Calculated properties

crystal & space group & system & measured & method & remark & V/N [Å³/atom] \\
\hline
orthorhombic In$_2$GaP$_3$ & Imm2 & -2.4% uniaxial deformation along [001] & - & PET-OMat-S (machine-learned potential) & - & 24 \\
hexagonal Sc$_2$CrN$_2$O$_2$ & P$\bar{6}$m2 & - & - & MACE-MPA-0 (machine-learned potential) & - & 12 \\
orthorhombic Si$_2$GeO$_6$ & C222 & -1% uniaxial deformation along [100] & - & rigid-ion Morse (force field) & - & 15 \\
tetragonal Ba$_2$CdSnH$_8$ & P4mm & -2% (001) biaxial strain & - & PBE+D3(BJ) & - & 14 \\
orthorhombic Ti$_3$MoN$_2$ & Imm2 & -3% (001) biaxial strain & - & PET-OMAD-S (machine-learned potential) & - & 12 \\
B1 PbSe & - & input structure in space group R3m & volume 28.67 Å³/atom (298 K, diffraction) & r2SCAN+rVV10 & - & 29 \\
cubic perovskite CsCdF3 & - & - & - & PBE+U & - & 19 \\
Si3TiO8 & Cmmm & - & - & AM05+U & - & 10 \\
LaSc2AlN4 & P2/m & - & - & r2SCAN & - & 13 \\
fcc Nb & - & - & Nb (Im-3m): volume 18.07 Å³/atom (diffraction) & PBE & - & 19 \\
monoclinic In$_2$Al$_2$N$_3$As & Cm & +2.4% uniaxial deformation along [010] & - & LDA & - & 15 \\
cubic GeTe & - & - & volume 27.27 Å³/atom (diffraction) & LDA & - & 25 \\
rhombohedral Zr$_5$C$_2$N$_3$ & R$\bar{3}$m & +2.4% (0001) biaxial strain & - & SevenNet-l3i5 (machine-learned potential) & - & 13 \\
monoclinic GeSiN$_2$O & Cm & +1.5% (001) biaxial strain & - & PET-OMat-S (machine-learned potential) & - & 13 \\
trigonal CdMn$_3$Te$_4$ & P$\bar{3}$m1 & - & - & PET-OMat-S (machine-learned potential) & not the ground state & 25 \\
trigonal AuCu$_5$Sn$_6$ & P$\bar{3}$m1 & - & - & r2SCAN & - & 19 \\
orthorhombic Ti$_2$Nb$_3$Mo$_3$ & Pmm2 & - & - & r2SCAN & - & 17 \\
hexagonal In$_2$GaAlSe$_6$ & P$\bar{6}$m2 & - & - & PET-OMAD-S (machine-learned potential) & - & 24 \\
orthorhombic Al$_4$P$_3$As & Amm2 & -2.4% (001) biaxial strain & - & PET-OMat-S (machine-learned potential) & - & 21 \\
orthorhombic TaV$_2$W$_3$ & Cmmm & - & - & PBEsol & - & 15 \\
Pb2SSe & R-3m & at 4.5 GPa & - & PBEsol & - & 25 \\
Cr2AlAs & P21 & +3% biaxial strain in the (100) plane & - & PET-OMat-S (machine-learned potential) & - & 15 \\
hexagonal Ru$_9$Rh & P$\bar{6}$m2 & -1% (0001) biaxial strain & - & GFN1-xTB (tight binding) & - & 14 \\
IrCo2Ni & P21/m & - & - & PET-OMat-S (machine-learned potential) & - & 12 \\